Calculated properties

formula	space group	system	experimental value	theory	remark	result
TaSn3S7Te	P3m1	-	-	LDA	-	density of states N(E) averaged over approximately E_F ± 0.4 eV 0.382 states/eV per atom
Cd2CoMn	#123	-	-	rVV10	-	orbital magnetic moment of the most magnetic element 0.015 μ_B
Ti4Mn	I4/m	-	-	r2SCAN	-	mass density 5.248 g/cm^3; average nearest-neighbour interatomic distance 2.542 Å; unit-cell edge length a 7.182 Å; c lattice constant 3.023 Å; mean bond length between the Ti site and its 14 nearest neighbours 2.934 Å
CdZrMg	#129	-	-	PBEsol	-	ΔH_f -0.12 eV atom⁻¹
Zr2Ti2CrN5	Cm	spins up-up-down	-	WC	-	net spin moment 0.07 μB per atom
NaCsBr2	#129	+0.75% isotropic strain within the (001) plane	-	HSE06	-	unit-cell edge length a 5.498 Å; c lattice constant 10.59 Å; mass density 3.276 g/cm^3; average nearest-neighbour interatomic distance 3.014 Å; shortest Na–neighbor distance in the first coordination shell 2.794 Å; maximum first-shell bond length around sodium 2.897 Å
Al2Mg6Sr	#123	-	-	vdW-DF-cx	-	ΔH_f -0.10 eV atom⁻¹
MnC18N5H16O4	#2	[001] axis strained uniaxially by +4.5%	-	rVV10	-	lowest Γ-point phonon frequency excluding acoustic modes (imaginary reported as negative) 33.22 cm^-1
Al2MoTi3	#164	[0001] axis strained uniaxially by -0.75%	-	r2SCAN	doubtful: the average over energy may be far from the value at the Fermi level itself, and can even change the other way	density of states N(E) averaged over approximately E_F ± 0.2 eV 0.393 states/eV per atom
α-MnMoO4-type VCrO4	-	1.5 GPa	VCrO4 (Cmcm): optical gap = 2.62 eV (from a Tauc plot for direct transitions, at room temperature, by optical absorption, on a pressed polycrystalline pellet)	HSE06	-	theoretical VBM–CBM gap 3.26 eV
Hf3Y4	#139	(001) plane strained biaxially by +3%, remaining dimensions unchanged	-	PBEsol	-	strain energy 17.93 meV/atom; avg. in-plane stress (+ = tension) 3.434 GPa
Ga2SrP2	#194	-	-	r2SCAN	-	elastic stiffness constant C33 136.4 GPa; elastic stiffness constant C44 50.53 GPa; Hill-averaged Poisson ratio 0.202; longitudinal sound velocity v_l (polycrystalline) 5.606 km s⁻¹; speed of sound (shear waves, polycrystal) 3.425 km s⁻¹; Θ_D (elastic) 399.7 K
In2MgSe4	#111	-	-	HSE06	-	ΔH_f -0.89 eV atom⁻¹
In2PdRh	#123	P4/mmm-ordered, unlike-pair fraction 67%	-	rVV10	doubtful	density of states N(E) averaged over approximately E_F ± 0.4 eV 0.515 states/eV per atom; energy relative to the Fm-3m ordering -10.79 meV/atom
IrRuY	#74	-	-	PBEsol	-	ΔH_f -0.55 eV atom⁻¹
Sr6CSeCl6	#123	with the lattice vectors of Sr6CTeCl6	-	PBEsol	-	elastic stiffness constant C44 13.65 GPa; Hill-averaged Poisson ratio 0.230; longitudinal sound velocity v_l (polycrystalline) 4.122 km s⁻¹; speed of sound (shear waves, polycrystal) 2.442 km s⁻¹; Θ_D (elastic) 258.2 K